{"formula": "FeRuZn₆", "sg": "Cmcm", "xc": "PBEsol", "mean atomic volume [Å³ per atom]": 13.0}
{"formula": "NaCaTlGe", "sg": "F-43m", "xc": "r2SCAN", "crystal density [g/cm3]": 5.645, "mean nearest-neighbor separation [angstrom]": 3.191, "lattice parameter a [angstrom]": 7.369, "average Ge-site bond length (8 nearest neighbors) [angstrom]": 3.191}
{"formula": "B-Ta2O5", "sg": "C2/c", "case": "+2.25% uniaxial strain along [100]", "xc": "MACE-MPA-0 (machine-learned potential)", "strain energy per atom [meV per atom]": 4.325, "uniaxial stress (tension positive) [GPa]": 4.949}
{"formula": "Mn₂Ga₅", "sg": "P4/mbm", "case": "+1.2% (110) biaxial strain", "xc": "r2SCAN", "density of states within about 0.4 eV of the Fermi energy [states/eV per atom]": 0.397, "degree of spin polarisation around EF [%]": 4.07, "max. atomic spin moment ms [Bohr magnetons]": 3.055, "experiment": "unstrained Mn2Ga5 (P4/mbm): ordered moment 1.777 μB (for Mn, neutron diffraction)"}
{"formula": "W₄Ru₂CoCu", "sg": "Amm2", "case": "[001] axis strained uniaxially by -1%", "xc": "MACE-MPA-0 (machine-learned potential)", "mean atomic volume [Å³ per atom]": 14.3}
{"formula": "Np", "sg": "P4/nmm", "case": "+3.6% biaxial strain in the (001) plane", "xc": "PBEsol", "remark": "without LO-TO splitting", "highest phonon wavenumber at q = 0 (without LO–TO splitting) [cm^-1]": 125}
{"formula": "Ta2VWC3", "sg": "Cm", "xc": "PBEsol", "heat of formation [eV per atom]": -0.53}
{"formula": "Si3C4", "sg": "C2/m", "case": "+3% shear strain between [100] and [010]", "xc": "PET-OMat-S (machine-learned potential)", "strain energy per atom [meV per atom]": 5.022, "shearing stress [GPa]": 5.350}
{"formula": "RbKNaAs", "sg": "P6₃mc", "xc": "HSEsol", "calculated smallest valence-to-conduction band gap at the same k-point [eV]": 0.643, "50th-percentile optical transition energy [eV]": 3.218}
{"formula": "Pb₄Cd₂O₄BrCl₃", "sg": "P1", "case": "+1.5% biaxial strain in (010), no Poisson relaxation", "xc": "r2SCAN+rVV10", "hole effective mass mh* harmonically averaged over directions [m_0]": 1.475, "strain energy per atom [meV per atom]": 3.308, "direction-averaged in-plane stress σip (positive for tension) [GPa]": 1.568}
{"formula": "Hf₂CrSi₂", "sg": "C2/m", "case": "FM spin arrangement", "xc": "MS1", "density of states within about 0.4 eV of the Fermi energy [states/eV per atom]": 0.531, "degree of spin polarisation around EF [%]": -3.24, "max. atomic spin moment ms [Bohr magnetons]": 1.735}
{"formula": "RbKInP", "sg": "P63mc", "case": "on the lattice of RbKNaP", "xc": "LDA", "calculated smallest valence-to-conduction band gap at the same k-point [eV]": 0.498}